According to MS2, a freestanding sheet of Al2ZnS4 has an electronic density of states near the Fermi level (within about 0.2 eV) of 0.168 states/eV per atom.
At the rev-vdW-DF2 level, ZnCl2 [R-3m] shows a mean atomic volume of 21 Å3/atom. As measured, ZnCl2 (P21/c) has a volume of 25.33 Å³/atom (diffraction).
According to rVV10, SnGe7Se8 [Cm] ((001) biaxial strain, ε = +0.8%) has a reciprocal of the direction-averaged inverse hole effective mass of 0.466 mₑ, a strain-induced change in total energy of 0.821 meV atom⁻¹ and a direction-averaged in-plane stress σ_ip (positive for tension) of 0.638 GPa.
At the PET-MAD-S 1.6 (machine-learned potential) level, InBNP [R3m] shows an arithmetic mean of the Voigt and Reuss shear moduli of 59.76 GPa, a VRH Young's modulus of 156.3 GPa, a C11 of 245.4 GPa, a C12 of 73.96 GPa, a C13 of 64.13 GPa and a C33 of 335.9 GPa.
At the PBEsol level, TiZrPb2O6 [P21/c] shows a calculated E_gap of 1.3 eV.
According to MACE-MPA-0 (machine-learned potential), BSb [F-43m] has an arithmetic mean of the Voigt and Reuss shear moduli of 60.40 GPa, a VRH Young's modulus of 158.3 GPa, a C11 of 198.6 GPa, a C12 of 109.7 GPa, a C44 of 74.18 GPa and a ν_H of 0.311.
At the optB88-vdW level, pre-perovskite TiPbO3 [I4/m] (ε_[110] = +1%, uniaxial) shows a strain-induced change in total energy of 0.415 meV atom⁻¹ and a stress along the uniaxial loading direction (positive for tension) of 0.881 GPa.
According to PBE+U, Mn3SrO7 [Pmmn] has a total magnetic moment per atom of 0.0 μ_B/atom.